First-principles data

formula & symmetry & system & theory & result & expt. \\
\hline
ReTe$_{2}$ (rhenium ditelluride) & P6$_{3}$/mmc & - & rVV10 & lowest optical phonon frequency at Γ (imaginary shown as negative) 20.57 cm-1 & - \\
MgZn2O3 & P3m1 & P3m1 order with 17% unlike pairs & DFT (r2SCAN) & formation energy from the elements -2.0 eV atom⁻¹ & - \\
SnWO5 & Pmn21 & -1.5% biaxial strain in the (010) plane & DFT (PBEsol) & E(ε) − E(0) 8.566 meV atom⁻¹; mean in-plane stress σ$_{∥}$ (positive = tensile) -6.337 GPa & - \\
TiNbRu$_{2}$ & P4/mmm & - & PET-OMat-S (machine-learned potential) & C44 83.44 GPa; ν (Hill average) 0.334; longitudinal wave speed c$_{L}$ in a polycrystal 5.911 km/s; transverse acoustic velocity v$_{T}$ in polycrystalline form 2.949 km/s; elastic-constant Debye temperature T$_{D}$ 396.6 K & - \\
GeSi3 & R3m & -2.4% biaxial strain in the (0001) plane & DFT (PBEsol) & V/N 20 Å^3/atom & - \\
BaMnS$_{3}$ & P6$_{3}$/mmc & antiferromagnetic order between adjacent (0001) planes & DFT (PBE) & net spin moment 0.0 μB/atom & - \\
Si (silicon) & I$\bar{4}$3m & external pressure of 2 GPa & DFT (PBE) & theoretical smallest direct gap 1.435 eV & Si (diamond, Fd-3m) at ambient pressure: smallest direct gap 3.4 eV (approximate) \\
ilmenite TiFeO3 & R-3 & +2.4% biaxial strain in the (0001) plane & DFT (LDA) & V/N 10 Å^3/atom & unstrained TiFeO3 (R-3): volume 10.53 Å³/atom (diffraction) \\